* InGa2AlAs4 (space group Pmm2), lattice fixed to that of InGa2AlP4: HSE06 calculated smallest direct gap 1.889 eV
* Ti2ZnN (space group P63/mmc), +2% biaxial strain in the (0001) plane: HSE06 calculated band gap 0.0 eV
* LiSrP (space group R-3m): r2SCAN calculated band gap 1.8 eV
* NiAs-type titanium monoarsenide, at 2 gigapascals: HSE06 calculated band gap 0.0 eV
* MgCd2Se3 (space group Cc): DD-r²SCANH calculated band gap 2.7 eV
* V5Fe (space group Cmmm): HSE06 density of states within about 0.2 eV of the Fermi level 0.650 states/eV per atom
* CaZnGa2Al (space group I-4m2), +3% biaxial strain in (001), no Poisson relaxation: BEEF-vdW density of states within about 0.2 eV of the Fermi level 0.260 states/eV per atom, energy relative to the unstrained cell 12.09 meV/atom, mean in-plane stress, positive in tension 3.241 GPa
* Ni2AuCu3 (space group P4/mmm): optB88-vdW formation energy 0.0 eV/atom
* Sr2CaMg6N6 (space group P-31m): LDA (remark: doubtful: it includes the strain energy of another functional's geometry) formation energy -1.0 eV/atom
* Si2N2O (space group Cmc21), -3% biaxial strain in the (010) plane: PBEsol calculated smallest direct gap 5.437 eV
* Sn4SSe3 (space group R-3m): rev-vdW-DF2 (remark: doubtful: it includes the strain energy of another functional's geometry) formation energy -0.5 eV/atom
* magnesium telluride (space group R-3m), -1% uniaxial strain parallel to [11-20]: r²SCAN+D4 volume 33 Å³/atom [experiment: unstrained MgTe (P63mc): volume = 32.42 Å³/atom (diffraction)]